Na2VO2(PO4) (P21/c): calculated and measured properties

Volume. Experiment gives 13.57 Å³/atom (296 K, diffraction). Calculations give 13.48 Å³/atom with DFT (r2SCAN).